Simulation summary

## (SF3)(BF4) (F23)
r2SCAN+rVV10 results
ΔE_f: -2.3 eV per atom
observed: (SF3)(BF4) (phase not stated): formation enthalpy = -2025 kJ/mol (298 K)

## MoTiB₄ (P6/mmm), spin-orbit: if heavy
r2SCAN with the coupling to phonons results
r2SCAN electronic specific heat coefficient γ, including any spin-orbit correction: 8.79 mJ/(mol K²)

## Na4Zn2SnGeS8 (P1)
r2SCAN+rVV10 results
mean atomic volume: 22 Å³ per atom

## W₂LiO₄Br₅ (Cc), treated as non-magnetic
r2SCAN+rVV10 results
theoretical density: 5.14 g cm⁻³
cohesive energy per atom: 4.66 eV per atom

## Zn₂SiO₄-II
r2SCAN, at 300 K with vibrations results
V(300 K) from r2SCAN with phonon contributions: 11.39 Å³ per atom
observed: Zn2SiO4 (R-3): volume = 12.52 Å³/atom (diffraction)

## Bi₂Ag₄O₅ (Pnna)
r2SCAN+rVV10 results
shear modulus G: 20 GPa
Young's modulus: 54 GPa

## Co₇As (Fm3̄m)
r²SCAN results
magnetic moment: 1.5 μB per atom

## Pt₅P₅HS₅Cl₂ (Pc)
r²SCAN results
bulk modulus K: 35 GPa